Simulation summary

compound, symmetry, system, theory, remark, result, lab value
tetragonal PbTiO3, P4mm, -, r²SCAN, -, volume per atom 13.0 A^3/atom, "volume 12.62 Å³/atom (298 K, diffraction)"
Hf2CoNi2Si4, #44, -, r²SCAN, -, density of states N(E) averaged over approximately EF ± 0.2 eV 0.621 states/eV per atom, -
HfZrO4, P-4m2, "+3% biaxial strain in the (100) plane, other dimensions held", HSE, -, theoretical Eg 5.83 eV, -
Pb2ZrTiO6, Pmm2, -, GGA-PBE, doubtful, hole eff. mass (directional harmonic avg.) 0.578 m_0, -